Calculations on hafnium tungsten carbide (HfWC2) in R-3m with AM05 yield a calculated band gap of 0.00 eV.
Calculations on Sc2Al3B3N8 in Pm (external pressure of 2 GPa) with DFT-PBEsol yield a calculated band gap of 1.96 eV.
With PBEsol+D3(BJ), we obtain for AgIn4AuSn4 intermetallic in C2 a calculated band gap of 0.00 eV.
With DFT (r2SCAN), we obtain for LaCu4Al8 in I4/mmm a calculated band gap of 0.00 eV.
With DFT-PBE, we obtain for Bi2CuO4 (copper bismuthate) in I4/mmm a calculated band gap of 0.00 eV. When Bi2CuO4 (JCPDS 84-1969 phase, P4/ncc) is measured, the band gap is 1.72 eV (powder, UV-vis diffuse reflectance).
With DFT-PBE, we obtain for IrPt2 intermetallic in Immm (+1% (001) biaxial strain) a calculated band gap of 0.00 eV.
Calculations on ZnSO4 (anhydrous zinc sulfate) in F-43m with DFT-PBEsol yield a calculated band gap of 4.52 eV.
Calculations on niobium molybdenum telluride (NbMoTe4) in P-6m2 with vdW-DF-cx yield a calculated band gap of 0.00 eV.